Computed values

Compound, Space group, System, Functional, Result, expt.
CuFeO2, "C2/m, No. 12", (001)-plane biaxial strain: +1.2%, PBEsol, cell parameter a 5.347 angstrom; lattice parameter b 2.944 angstrom; length of lattice vector c 5.931 angstrom; crystal density 5.654 g/cm³; nearest-neighbor distance averaged over all atoms 1.857 angstrom; shortest O–X distance (X in the first shell) 1.813 angstrom, "CuFeO2 (C2/m): b = 3.04 Å (4 K, neutron powder diffraction, on the paper's own axes); unstrained CuFeO2 (delafossite, R-3m): density = 5.41 g/cm³ (natural mineral)"
HoSCl, Pmmn, at 8 GPa, rev-vdW-DF2, cell parameter a 3.900 angstrom; lattice parameter b 5.073 angstrom; length of lattice vector c 6.676 angstrom; crystal density 5.845 g/cm³; nearest-neighbor distance averaged over all atoms 2.610 angstrom; shortest S–X distance (X in the first shell) 2.622 angstrom, -
CoPdAu2Sn4, "C2/m, No. 12", -, r2SCAN, cell parameter a 12.97 angstrom; lattice parameter b 4.159 angstrom; length of lattice vector c 7.237 angstrom; crystal density 10.56 g/cm³; nearest-neighbor distance averaged over all atoms 2.647 angstrom; β (conventional cell) 123.6 °, -
CdI2-type ZrTe2, -, uniaxial strain ε = +1.6% along [1-100], r2SCAN+D3(BJ), cell parameter a 4.028 angstrom; length of lattice vector c 6.678 angstrom; crystal density 6.189 g/cm³; nearest-neighbor distance averaged over all atoms 2.903 angstrom; shortest Zr–X distance (X in the first shell) 2.903 angstrom; maximum first-shell bond length around zirconium 2.915 angstrom, "unstrained ZrTe2 (CdI2 type, P-3m1): a = 3.94 Å; unstrained ZrTe2 (P-3m1): density = 6.38 g/cm³"
PbSi6CGe6, "Cm, No. 8", (001)-plane biaxial strain: -0.5%, r2SCAN, cell parameter a 16.72 angstrom; lattice parameter b 3.824 angstrom; length of lattice vector c 9.536 angstrom; crystal density 4.837 g/cm³; nearest-neighbor distance averaged over all atoms 2.281 angstrom; shortest Si–X distance (X in the first shell) 1.937 angstrom, -
D022 VPt3, -, -, r2SCAN, cell parameter a 3.864 angstrom; length of lattice vector c 7.912 angstrom; crystal density 17.89 g/cm³; nearest-neighbor distance averaged over all atoms 2.732 angstrom; shortest Pt–X distance (X in the first shell) 2.732 angstrom; maximum first-shell bond length around platinum 2.765 angstrom, "a = 3.861, c = 7.824 Å (diffraction)"
TaW4Mo5, "P4/mmm, No. 123", -, r2SCAN, cell parameter a 3.173 angstrom; length of lattice vector c 15.88 angstrom; crystal density 14.50 g/cm³; nearest-neighbor distance averaged over all atoms 2.739 angstrom, -
Cs2UO4, "Cmmm, No. 65", uniaxial strain ε = +3% along [100], HSE06, cell parameter a 9.587 angstrom; lattice parameter b 11.12 angstrom; length of lattice vector c 3.572 angstrom; crystal density 4.950 g/cm³; nearest-neighbor distance averaged over all atoms 2.292 angstrom; shortest Cs–X distance (X in the first shell) 2.985 angstrom, "unstrained Cs2UO4 (I4/mmm): density = 6.59 g/cm³ (ceramic, 298 K, theoretical density from X-ray lattice parameters, spark plasma sintered sample, powder XRD)"